First-principles data

Crystal, Symmetry, System, Method, Remark, Result, experiment
La3PTe2, I4/mmm, "(110) surface, 12.7 Å film", DFT-PBEsol, -, ⟨dNN⟩ 2.945 angstrom; geometric slab thickness excluding atomic radii 9.851 angstrom; minimum distance between any two atoms 2.815 angstrom, -
Na2Se2S, Cmc21, -, DFT (r2SCAN), doubtful, mh* (harmonic average over directions) 1.315 m_e, -
Mo₇W, #229, "Au_{W}, 1 of 4 replaced", PET-MAD-S 1.6 (machine-learned potential), -, substitution energy E_sub 1.33 eV, -
SnGe₄SiN₈, #12, "C_{N} (next to 3 Ge and 1 Si), with 6.25% carbon", DFT-PBEsol, -, "length of lattice vector a 10.16 angstrom; unit-cell parameter b 5.829 angstrom; lattice parameter c 5.929 angstrom; ⟨dNN⟩ (dopant site, 4-fold coordination) 2.031 angstrom; relative change in volume per atom 0.896 %", -
rock-salt lanthanum monoselenide, #225, -, DFT-PBEsol, -, electronic density of states near the Fermi level (within about 0.2 eV) 0.622 states/eV per atom; avg. Fermi velocity vF 6.660 10⁵ m/s, -
InGaZnO₄ (IGZO), #160, "(112̄0) facet, 8.3 Å thin film", DFT (LDA), -, ionisation energy 6.46 eV, -
Cr3AlO4Cl4, Amm2, "sheet, 2 layers", DFT (r2SCAN), doubtful, conduction band minimum below the vacuum level 4.74 eV, -
HfZr2SnO8, P-42m, -, SevenNet-0 (machine-learned potential), -, formation energy from the elements -2.94 eV atom⁻¹, -
SiGe, P63/mmc, "neutral Ge-on-Si antisite, 32-atom cell", HSE06@PBE, -, calculated maximum bandgap in the neighbourhood of the Fermi energy 0.914 eV; calculated energy gap between occupied and unoccupied states 0.914 eV, "Si0.5Ge0.5 (alloy, amorphous): optical gap 1.45 eV (film, hydrogenated a-Si,Ge:H, about 50 at.% Ge, glow discharge, Tauc plot)"
Y₂Al₃In₃N₈, #35, -, DFT-PBE, -, mass per unit volume 5.194 g/cm³; ⟨dNN⟩ 2.052 angstrom; length of lattice vector a 6.959 angstrom; unit-cell parameter b 6.964 angstrom; lattice parameter c 9.437 angstrom; average nearest-neighbor distance around Al (CN = 6) 2.368 angstrom, -
cubic sodium selenoantimonate, -, -, DFT-PBE, doubtful, static k value 17.0, -
GeSc₂Te₄ (100), #119, 11.7 Å thin film, DFT-PBEsol, -, ionisation energy 4.84 eV, -
Ge₂SeTe (010), #8, 6.1 Å thin film, DFT (LDA), -, calculated E_gap 0.76 eV, -
Hf2Au, I4/mmm, under -0.75% of biaxial strain in the (001) plane, DFT-PBE, -, electronic density of states near the Fermi level (within about 0.4 eV) 0.465 states/eV per atom, -
Au2ZnSiO4, P-3m1, "neutral O vacancy (3-fold site), 32-atom cell", PBE+D3, doubtful, electronic density of states near the Fermi level (within about 0.4 eV) 0.569 states/eV per atom, -
Cd₂SbPS₆, -, "V_{Cd}× in a sheet, cell size N_atoms = 30", DFT-PBEsol, -, calculated maximum bandgap in the neighbourhood of the Fermi energy 1.538 eV; calculated energy gap between occupied and unoccupied states 0.000 eV, -
Ta₃Si₅Ge, #5, -, MACE-MPA-0 (machine-learned potential), -, formation energy from the elements -0.43 eV atom⁻¹, -
rock-salt ScN, Fm-3m, "(001) surface, 4.5 Å film", WC, -, calculated minimum direct band gap 0.408 eV, "bulk ScN (rock-salt, Fm-3m): smallest direct gap 2.1 eV"
In₈Al₄P₁₀SbAs, #8, -, PET-OMat-S+D3(BJ) (machine-learned potential), -, formation energy from the elements -0.27 eV atom⁻¹, -
In₃AsSb₂, #156, "Se_{As}, 1 of 4 replaced", DFT-PBEsol, -, "length of lattice vector a 4.548 angstrom; lattice parameter c 11.03 angstrom; ⟨dNN⟩ (dopant site, 4-fold coordination) 2.792 angstrom; relative change in volume per atom 1.372 %", -
Rb2SbBr6, Fm-3m, "neutral Br interstitial, 36-atom cell", DFT-PBEsol, doubtful, electronic density of states near the Fermi level (within about 0.4 eV) 0.232 states/eV per atom, -
HfZrO₄ (HZO), #88, "(110) facet, 5.4 Å thin film", DFT-PBEsol, -, ionisation energy 5.31 eV, -
zinc-blende cadmium telluride (110), -, 11.4 Å thin film, HSE06@PBE, -, conduction band minimum below the vacuum level 3.64 eV, CdTe (F-43m): electron affinity 4.28 eV
PdNiSi, #189, "Pt_{Pd}, with 11.1% platinum", DFT (LDA), -, electronic density of states near the Fermi level (within about 0.4 eV) 0.234 states/eV per atom, -